DFT results

HSE06 hybrid DFT predicts that manganese monogermanide [Pm$\bar{3}$m, #221] has a density of states within about 0.2 eV of the Fermi energy of 0.386 states/eV per atom, a spin polarization around the Fermi energy of -38.94 % and a largest on-site spin moment of 4.187 Bohr magnetons. As measured, MnGe (B20 cubic, P213) has an ordered moment of 1.83 μB (for Mn, 10 K, neutron powder diffraction). HSE06 hybrid DFT gives Pt16ZrBi [C2/m] a theoretical electronic band gap of 0.00 eV. AM05 predicts that BiKSe$_{2}$ [P4/mbm, #127] (with the lattice vectors of KAuSe$_{2}$) has a density of states within about 0.2 eV of the Fermi energy of 0.639 states/eV per atom. r²SCAN+D3(BJ) gives cyclohexasulfur (sulfur) (P = 0.5 GPa) a conduction-band effective mass of 0.89 mₑ. DFT (PBEsol) predicts that Cs2PF6 [Fm-3m] has a lowest zone-center optical phonon frequency (negative if imaginary) of 60.45 cm^-1. HSE06 hybrid DFT gives CaPdSe2O6 [#15] (remark: doubtful) a conduction-band effective mass of 2.88 mₑ. DFT (PBEsol) gives Ga$_{2}$AgS$_{3}$I [Cm, #8] a bulk elastic modulus of 40 GPa. DFT (PBEsol) gives MoWNb$_{2}$O$_{8}$ [Cmmm, #65] a total magnetic moment per atom of 0.05 μB per atom.